Calculated properties

alpha-Sr2VO4 (I4/mmm) | PET-OMat-S (machine-learned potential) | volume: 14 Å³/atom; vs experimental value: volume = 13.22 Å³/atom (diffraction)
AlIn2GaTe3Se (Immm, #71) | r²SCAN | volume: 27 Å³/atom
HfZr3N4 (Pm-3m, #221) | GGA-PBEsol | volume: 12 Å³/atom
SnPb2SeTe2 (P-3m1) | GGA-PBEsol | volume: 31 Å³/atom